Crystal & Space group & System & Functional & Remark & Result & measured \\
\hline
GaSeBr & Pnma & - & r²SCAN+rVV10 & or more & hole effective mass in the heaviest direction 50 m0 & - \\
Nb$_2$CSb & P6$_3$/mmc & - & DFT-LDA & - & mass density 8.70 g/cm^3; total density of states (TDOS) at E$_F$ 0.55 per eV per atom & - \\
Nb$_5$B$_3$C & Cmcm & - & r²SCAN & - & mass density 7.63 g/cm^3; formation energy with respect to competing phases 71 meV/atom; cohesive energy per atom 7.18 eV/atom; total density of states (TDOS) at E$_F$ 0.35 per eV per atom & - \\
CuCrSe$_2$ & R3m & - & HSE & - & max. atomic moment 3.02 Bohr magnetons; magnetization 0.00 T; magnetic energy difference ΔE = E$_{other}$ − E$_{FM}$ (lowest-energy other order) -4 meV per magnetic atom & - \\
Ni$_8$Bi$_8$SI$_2$ & Pmmn & - & r²SCAN+rVV10 & - & formation energy per atom -0.2 eV/atom & - \\
brucite (Mg(OH)$_2$) & - & - & rev-vdW-DF2 & - & cell volume per atom 8 Å3/atom & volume = 8.15 Å³/atom (diffraction) \\
Li$_3$Pt$_2$Sb$_2$ & P-4m2 & - & r²SCAN, for the best-conducting or the mean polarisation & above a zero of ε1 at 2.63 eV that is too damped to count & lowest plasmon resonance energy (max-conductivity or avg. polarization) 15.34 eV & - \\
ScC$_2$O$_3$ & C2/m & - & r²SCAN & - & electronic contribution to the dielectric constant 3.66 & - \\
GaSiP & P2$_1$ & - & HSE & - & theoretical band gap 1.9 eV & - \\
TlSnF$_3$ & P4/nmm & - & r²SCAN & - & electronic contribution to the dielectric constant 3.68 & - \\
VH$_2$BO$_5$ & P-1 & - & r²SCAN & - & theoretical band gap 3.1 eV & - \\
Y$_3$Th$_{12}$P$_{16}$ & Im-3m & - & r²SCAN, from the optical spectrum & - & plasma frequency of the conduction electrons 3.73 eV & - \\
Li$_2$PbF$_4$ & I422 & - & r²SCAN & - & magnetization M 0.0 μB per atom & - \\
ScTa$_2$B$_4$C & R-3m & - & GGA-PBEsol & - & magnetization M 0.0 μB per atom & - \\
KCo2P2 & I4/mmm & - & r²SCAN & - & mass density 4.15 g/cm^3; formation energy with respect to competing phases -84 meV/atom; cohesive energy per atom 4.00 eV/atom; total density of states (TDOS) at E$_F$ 0.34 per eV per atom & - \\
LuMgRh$_2$ & Fm-3m & - & r²SCAN+rVV10, from the optical spectrum & - & plasma frequency of the conduction electrons 5.67 eV & - \\
CaIn5N2 & P-3m1 & wavelength: 633, thickness: 10 & r²SCAN+rVV10, for the best-conducting or the mean polarisation & above a zero of ε1 at 1.20 eV that is too damped to count & lowest plasmon resonance energy (max-conductivity or avg. polarization) 12.42 eV & - \\
La$_3$WN$_5$ & I4/mcm & - & r²SCAN+rVV10 & - & theoretical band gap 1.0 eV & - \\
TeIBr & I-4 & - & the learned potential PET-MAD, at its own relaxed structure and not DFT's & - & volume after relaxation with a machine learning potential 44.49 Å3/atom; formation energy from a machine learning potential at its own optimized geometries -0.194 eV/atom; ΔE$_{MLIP}$ vs. competing phases (all phases MLIP-relaxed) 50 meV/atom & - \\
MgIn$_2$Se$_4$ & P-1 & - & r²SCAN+rVV10 & - & theoretical minimum direct energy gap 1.44 eV & - \\
cubic KTaO$_3$ & - & - & HSE06+D3 & - & cell volume per atom 12 Å3/atom & volume = 12.69 Å³/atom (298 K, diffraction) \\
Li$_4$Ge$_2$I$_7$Br & Pm & - & HSE & - & theoretical band gap 1.8 eV & - \\
NaBi$_2$InO$_6$ & R3 & - & r²SCAN & - & bulk modulus B$_0$ 107 GPa & - \\
KNa$_2$Nb$_3$O$_9$ & P3c1 & - & HSE & - & theoretical minimum direct energy gap 3.93 eV & - \\
RbAg3Nb4O12 & Cm & - & at 0 K, r²SCAN & - & largest clamped electro-optic coefficient 8.34 pm/V; maximum ratio of clamped n³r to the dielectric constant in the field direction 3.33 pm/V; clamped Pockels figure of merit n³r maximised over direction 81.0 pm/V & - \\
YCl$_3$ & P6$_3$/m & - & r²SCAN+rVV10 & - & magnetization M 0.0 μB per atom & - \\
ThCoBN & P4/nmm & - & phonons alone in r²SCAN, at 300 K & - & electron mean free path λ at 300 K (r2SCAN) 7.5 nm & - \\
Tl$_2$In$_2$Te$_3$ & R-3m & - & r²SCAN & - & magnetization M 0.0 μB per atom & - \\
LiTlIn & P4mm & - & r²SCAN & - & solar absorptance α$_s$ (flat surface) 18 %; localized surface plasmon resonance quality factor −ε$_1$/ε$_2$ at 250 nm 1.99; reflectance (250 nm) 70 %; luminous transmittance in daylight (10 nm film) 21 %; ΔR between polarizations at 250 nm 9 points & - \\
RbLaPdO$_3$ & C2/m & - & r²SCAN, averaged at 300 K & - & avg. m$_h$* 3.27 m0 & - \\
Sc$_2$H$_2$S & P-3m1 & - & phonons alone in r²SCAN, at 300 K & - & electron mean free path λ at 300 K (r2SCAN) 17.6 nm & - \\
2H-NaTaS$_2$ & - & - & r²SCAN & - & cell volume per atom 18 Å3/atom & - \\